Simulation summary

## YMn2SiP (space group No. 107)
DFT-PBEsol results
volume per atom: 14.5 A^3/atom

## HfZr2GeO8 (space group Cmm2), on the lattice of HfTi2GeO8
HSE06+BSE results
lowest direct exciton binding energy: 0.483 eV
refractive index at 589 nm including excitonic effects: 2.104

## KSmSe2 (space group No. 166)
hybrid DFT (HSE06) results
average DOS within approximately ±0.2 eV of the Fermi level: 0.722 states/eV per atom
spin polarization around the Fermi energy: 98.87 %
max. atomic spin moment m_s: 5.401 μB

## ZrWMo (space group No. 107)
DFT-PBEsol results
remark: without LO-TO splitting
highest-frequency Γ mode without LO–TO splitting: 250 cm⁻¹

## HfSn2S5Se (space group No. 8)
HSE06+D3(BJ) results
calculated E_g^dir: 1.673 eV

## YZrGe (space group No. 129)
DFT (r2SCAN) results
lattice parameter along the a axis: 4.194 Å
unit-cell edge length c: 7.920 Å
crystallographic density D_x: 6.024 g cm⁻³
mean distance to the closest neighbouring atom: 2.983 Å

## Ca3Mg2Cu2As4 (space group No. 164), in the Sr3Mg2Cu2As4 lattice
HISS results
calculated E_g^dir: 1.291 eV

## hexagonal Fe3Sn
WC results
magnetic moment: 1.73 μB/atom
measured: saturation moment per atom = 1.7 μB (single crystal, 2 K, SQUID magnetometry)